Simulation summary

Stillinger-Weber (force field) gives Cd3SSeTe [#44] a bulk modulus of 50 GPa.
TM gives TaZrSi [#129] a volume of 17.9 Å³/atom.
PET-MAD-S 1.6 (machine-learned potential) gives GaInAl2NSb3 [#38] a formation energy of -0.09 eV/atom.
PBEsol predicts that GaHg3Sr [#107] (+0.75% [100] uniaxial strain) has a lowest optical phonon at the zone centre (negative if imaginary) of 23.20 cm⁻¹.
PBEsol gives LaInGa [P3m1] (remark: without LO-TO splitting) a highest zone-center phonon frequency of 206 cm-1.
PBEsol predicts that hexagonal close-packed zinc (initial space group Cmcm) has a volume of 14.1 Å³/atom. When it is measured, the volume is 15.21 Å³/atom (diffraction).
MACE-MPA-0 (machine-learned potential) gives Rb2MnCl5Br [I4mm] a shear modulus (Hill average) of 7.27 GPa, a Young's modulus (Hill average) of 18.23 GPa, an elastic constant C11 of 23.44 GPa, an elastic constant C12 of 7.44 GPa, an elastic constant C13 of 7.79 GPa and an elastic constant C33 of 18.92 GPa.
LDA predicts that Na2CuAs [Cmcm] (remark: without LO-TO splitting) has a highest zone-center phonon frequency of 314 cm-1.
LDA gives CaMg2I6 [#12] a formation energy of -1.61 eV/atom.
r2SCAN gives Hf3Ba4O10 [#139] (remark: without LO-TO splitting) a highest zone-center phonon frequency of 709 cm-1.
r2SCAN gives PbCdSnS3 [P3m1] a volume of 23.8 Å³/atom.
OFR2 predicts that Sr2Au2GeSi [P4mm] (on the lattice of Sr2Rh2GeSi) has a density of states within about 0.2 eV of the Fermi level of 0.442 states/eV per atom.
WC predicts that BeMgGeSiAs4 [#82] (lattice parameters set to MnBeGeSiAs4 values) has a theoretical band gap of 0.75 eV.
PBEsol gives VMoIrRh [Pmmm] a phonon-limited resistivity at 300 K of 12.7 μΩ cm.
r2SCAN+D3(BJ) predicts that GaMg3Sr [#63] has a density of states within about 0.4 eV of the Fermi level of 0.523 states/eV per atom.
PBEsol predicts that lanthanum orthoantimonate [#15] (lattice parameters set to LaBiO4 values) has a lowest optical phonon at the zone centre (negative if imaginary) of 85.27 cm⁻¹, a mean electronic relative permittivity of 4.601 and a long-wavelength refractive index (mean over directions) of 2.145.